Calculated properties

Within r²SCAN, Al$_{4}$Ba$_{2}$Si$_{3}$Ge [P$\bar{4}$m2] is found to have an average volume per atom of 22.2 A^3/atom.
Within GGA-PBEsol, HfZnN$_{2}$ [R$\bar{3}$m] is found to have an average volume per atom of 11.0 A^3/atom.
Ba3GaO5 [I4/mcm] was studied in MACE-MPA-0 (machine-learned potential), where its average volume per atom equals 18.1 A^3/atom.
Within LDA, AuNaTe [F$\bar{4}$3m] is found to have an average volume per atom of 23.5 A^3/atom. Measurements on AuNaTe (P63/mmc) find a volume of 25.54 Å³/atom (diffraction).
Within HSE, Ca4Au4AsP3 [Fmm2] is found to have an average volume per atom of 21.6 A^3/atom.
Pb3Sn2SeTe4 [I4mm] (+1.2% uniaxial strain along [100]) was studied in r²SCAN, where its average volume per atom equals 33.3 A^3/atom.
lonsdaleite-type Sn was studied in GGA-PBEsol, where its average volume per atom equals 34.9 A^3/atom. Experimentally, Sn (I41/amd) has a volume of 27.06 Å³/atom (298 K, diffraction).
Within SevenNet-l3i5 (machine-learned potential), SrHfPd2 [P4/mmm] is found to have an average volume per atom of 21.9 A^3/atom.
Ga$_{3}$P$_{3}$Te$_{4}$Se$_{2}$ [P$\bar{1}$] was studied in HSE, where its average volume per atom equals 23.4 A^3/atom.
Al$_{3}$NPAs [Imm2] (under 2.5 GPa) was studied in PET-MAD-S 1.6 (machine-learned potential), where its average volume per atom equals 16.8 A^3/atom.
Within optB88-vdW, HfSeH2 [R-3m] (-3% biaxial strain in the (0001) plane) is found to have an average volume per atom of 12.2 A^3/atom.
MgB$_{2}$GeN$_{4}$ [I$\bar{4}$2m] (under 16 GPa) was studied in CHGNet 0.3.0 (machine-learned potential), where its average volume per atom equals 8.1 A^3/atom.
Within vdW-DF3-opt2, Nb2V3Al [R-3m] is found to have an average volume per atom of 15.0 A^3/atom.
Pb$_{2}$SrBaSb$_{2}$O [Imm2] was studied in LDA, where its average volume per atom equals 28.6 A^3/atom.
Ag$_{2}$LaGeSi [I4mm] (ε$_{biax}$ = +1.2% in the (001) plane) was studied in r²SCAN, where its average volume per atom equals 20.6 A^3/atom.
Al$_{5}$Hf [Cmmm] (+2% uniaxial strain parallel to [001]) was studied in r²SCAN-L, where its average volume per atom equals 16.6 A^3/atom.